When MgCd2ZnS4 (Cm) is calculated with PBE0, the calculated minimum vertical band gap is 3.510 eV.
We ran PBE0@PBE on CdZn2SeTe2 (No. 8) and found that its calculated E_gap is 2.19 eV.
We ran DFT (r2SCAN) on Ba4PbSn5O15 (No. 123) and found that its calculated E_gap is 1.68 eV.
When NbVSi2 (No. 47) is calculated with DFT (PBE), the lattice parameter a is 3.419 Å, the b-axis lattice constant is 3.797 Å, the c-axis length is 4.474 Å, the crystal density is 5.719 g/cm³ and the mean nearest-neighbour distance is 2.555 Å.
When CsTlTiBr6 (No. 156) is calculated with DFT (PBE) (remark: doubtful), the harmonic average of the effective mass of holes over crystal directions is 1.671 m0.
When SrCu2O2 (No. 141) (biaxially strained by +3% in the (001) plane, cell otherwise fixed) is calculated with DFT (PBEsol), the calculated minimum vertical band gap is 1.604 eV. Measurements on unstrained SrCu2O2 (I41/amd) find a band gap of 3.3 eV.
We ran optB86b-vdW on NbV2MoSe6 (R3) (remark: doubtful: it includes the strain energy of another functional's geometry) and found that its formation energy from the elements is -0.58 eV per atom.
We ran DFT (PBE) on hexagonal close-packed Ti and found that its lowest zone-center optical phonon frequency (negative if imaginary) is 133.0 cm⁻¹.
When Zn2SnGeO6 (No. 146) (-1.5% uniaxial strain parallel to [0001]) is calculated with DFT (PBEsol), the volume is 10.4 Å3/atom.
When CrP3O9 (No. 9) is calculated with PBE+U, the maximum spin magnetic moment on a single atom is 2.890 Bohr magnetons.
When Cr2SiO4 (No. 70) is calculated with DFT (LDA), the maximum spin magnetic moment on a single atom is 3.454 Bohr magnetons.
We ran r2SCAN+D3(BJ) on Mg3CdZn4O8 (No. 6) (remark: doubtful: it includes the strain energy of another functional's geometry) and found that its formation energy from the elements is -2.03 eV per atom.
When CdHgS2 (No. 160) is calculated with DFT (PBEsol) (remark: doubtful: the gap is so narrow that the bands may be crossed or inverted), the calculated minimum vertical band gap is 0.099 eV.
We ran vdW-DF-C09 on In3GaAl2N6 (No. 156) and found that its calculated minimum vertical band gap is 0.666 eV.
We ran DFT (PBE) on LaRu3Si2 (P6/mmm) (+1% biaxial strain in the (10-10) plane) and found that its electronic DOS in a window of about ±0.2 eV centered on the Fermi energy is 0.941 states/eV per atom.
When KLaHf2O6 (I-42m) is calculated with r2SCAN+D3(BJ), the calculated E_gap is 4.60 eV.